[SevenNet-l3i5+D3(BJ) (machine-learned potential)] YTaIBr₇ (P1): volume = 33.4 Å^3/atom
[DFT-PBE] Cs₅Sr₂As₃ (I4/mmm), (100)-plane biaxial strain: +1.5%: volume = 44.1 Å^3/atom
[DFT-PBEsol] Mg₃Se₂Te (P3m1): volume = 28.4 Å^3/atom
[DFT-PBEsol] NaCuSe (P4/nmm), under uniaxial strain of +2.4% in the [110] direction: volume = 18.5 Å^3/atom [expt.: unstrained NaCuSe (P4/nmm): volume 19.11 Å³/atom (diffraction)]